First-principles data

HSE06 gives RbIr2As2 (space group I4/mmm, no. 139) a heat of formation of -0.57 eV per atom.
r²SCAN gives Ti4GaGe (space group P4/mmm) an electron-phonon resistivity at 300 K of 50.0 uOhm cm.
MGGAC gives PtS (space group P42/mmc) a calculated Eg of 1.16 eV. As measured, it has an optical gap of 1.4 eV (at an unstated temperature, by diffuse reflectance).
GGA-PBEsol predicts that ordered Mg0.5Cd0.5O (space group R3m, no. 160) has a lowest zone-center optical phonon frequency (negative if imaginary) of 83.77 1/cm, a mean κ_lat (T = 300 K) of 21.83 W/(m·K), a lattice thermal conductivity perpendicular to the c axis at 300 K of 25.82 W/(m·K), a lattice thermal conductivity parallel to c (300 K) of 13.86 W/(m·K) and an isotopically pure lattice thermal conductivity κ_pure at 300 K, averaged over x, y and z of 23.16 W/(m·K).
rVV10 gives Sc3VO4Br4 (space group Fmm2, no. 42) an atomic volume of 20.0 A^3/atom.
GGA-PBEsol predicts that NaAgS (space group P63/mmc, no. 194) has an elastic tensor component C44 of 13.21 GPa, a νH of 0.349, a vL (polycrystal) of 3.628 km/s, an isotropic aggregate VS of 1.747 km/s and an elastic Debye temperature θD of 215.5 K.
GGA-PBEsol predicts that CdHgMn2Te4 (space group P3m1, no. 156) (cell parameters taken from CdHgZn2Te4) (remark: without LO-TO splitting) has a maximum zone-center phonon frequency (no LO-TO splitting) of 201 1/cm.
GGA-PBEsol gives Pt2Pd2Hg (space group Immm, no. 71) (remark: without LO-TO splitting) a maximum zone-center phonon frequency (no LO-TO splitting) of 190 1/cm.
MACE-MPA-0 (machine-learned potential) gives LaIrCuZn (space group R3m, no. 160) an elastic tensor component C44 of 21.52 GPa, a νH of 0.333, a vL (polycrystal) of 3.453 km/s, an isotropic aggregate VS of 1.730 km/s and an elastic Debye temperature θD of 211.9 K.
PET-MAD-S 1.6+D3(BJ) (machine-learned potential) predicts that Cs2ScLuS4 (space group P-3m1, no. 164) has an incompressibility of 50 GPa.
GGA-PBEsol predicts that Ti4C2SnP (space group P-6m2, no. 187) has an elastic tensor component C33 of 320.6 GPa, an elastic tensor component C44 of 133.1 GPa, a νH of 0.216, a vL (polycrystal) of 7.594 km/s, an isotropic aggregate VS of 4.570 km/s and an elastic Debye temperature θD of 633.6 K.
PET-OMat-S (machine-learned potential) gives Ti2Au3Ag (space group P4mm, no. 99) a heat of formation of -0.36 eV per atom.
GGA-PBEsol predicts that CuZn2Ga (space group P63/mmc, no. 194) has a D(E) averaged from about 0.2 eV below to about 0.2 eV above EF of 0.289 states/eV per atom.
PET-MAD-S 1.6 (machine-learned potential) predicts that stannous sulfide (SnS) (space group Fm-3m, no. 225) (cell parameters taken from ZnS) (remark: without LO-TO splitting) has a maximum zone-center phonon frequency (no LO-TO splitting) of 270 1/cm.
GGA-PBEsol predicts that Mn2CoGa (space group P4mm, no. 99) (remark: doubtful) has an atomic volume of 11.4 A^3/atom.
PET-MAD-S 1.6 (machine-learned potential) gives Sn2Si3C3 (space group Pm, no. 6) (+0.5% (100) biaxial strain) an atomic volume of 15.9 A^3/atom.
HISS gives RbKHgP (space group P63mc, no. 186) (cell parameters taken from RbKNaP) a D(E) averaged from about 0.2 eV below to about 0.2 eV above EF of 0.584 states/eV per atom.
PET-MAD-S 1.6 (machine-learned potential) predicts that NiAs-type titanium monosulphide (-1.2% [1-100] uniaxial strain) (remark: without LO-TO splitting) has a maximum zone-center phonon frequency (no LO-TO splitting) of 333 1/cm.
GGA-PBEsol gives InBiTa2O8 (space group P-1, no. 2) (+1.6% (001) biaxial strain) a lowest zone-center optical phonon frequency (negative if imaginary) of 51.63 1/cm.
r²SCAN predicts that Nb2S3O (space group Pm, no. 6) (remark: doubtful: it includes the strain energy of another functional's geometry) has a heat of formation of -1.52 eV per atom.
GGA-PBEsol gives CdMg2Te3 (space group Imm2) an orientationally averaged electronic relative permittivity εr,∞ of 6.437 and a long-wavelength refractive index n∞ averaged over polarisation directions of 2.537.
HSE06 gives LaCuSnS3 (space group P21/m) (remark: doubtful: this method may have relaxed the cell to another structure than the given one) an atomic volume of 24.8 A^3/atom.
HSE06 predicts that ZnGa2PbN4 (space group Pmm2, no. 25) has a calculated Eg of 0.40 eV.
PET-OMat-S (machine-learned potential) predicts that Mg3Mn2HgS6 (space group P3m1, no. 156) (remark: not the ground state; without LO-TO splitting) has a maximum zone-center phonon frequency (no LO-TO splitting) of 366 1/cm.
RS-DDH gives CuCNSe (space group P63mc, no. 186) a calculated Eg of 3.51 eV.
GGA-PBEsol predicts that Al5N2P2As (space group Imm2, no. 44) (cell parameters taken from Ga5N2P2As) has a calculated Eg of 0.92 eV.
GGA-PBEsol predicts that distrontium copper trioxide (Sr2CuO3) (space group Immm, no. 71) (+1% (010) biaxial strain) (remark: without LO-TO splitting) has a maximum zone-center phonon frequency (no LO-TO splitting) of 543 1/cm.
r2SCAN+D3(BJ) predicts that barium yttrium oxide (BaY2O4) (space group Fd-3m, no. 227) has a directionally averaged hole effective mass (harmonic mean) of 1.421 m_0.
SCAN gives Ba3SrTaNbSe9 (space group P3m1, no. 156) an electron effective mass of 0.30 m_0.
HSE06 predicts that CuPdP (space group F-43m) has an incompressibility of 143 GPa.
GGA-PBEsol gives LaYMo2N6 (space group Pm, no. 6) (+2.4% strain along [001], no Poisson relaxation) an E(ε) − E(0) of 4.474 meV per atom and a σ (uniaxial, tension positive) of 3.718 GPa.
r²SCAN gives BaAg2Br8 (space group I422) (+2% uniaxial strain along [110], other dimensions held) (remark: doubtful: it relaxed to a cell whose proportions differ from the given one's by over 8%; without LO-TO splitting) a maximum zone-center phonon frequency (no LO-TO splitting) of 244 1/cm.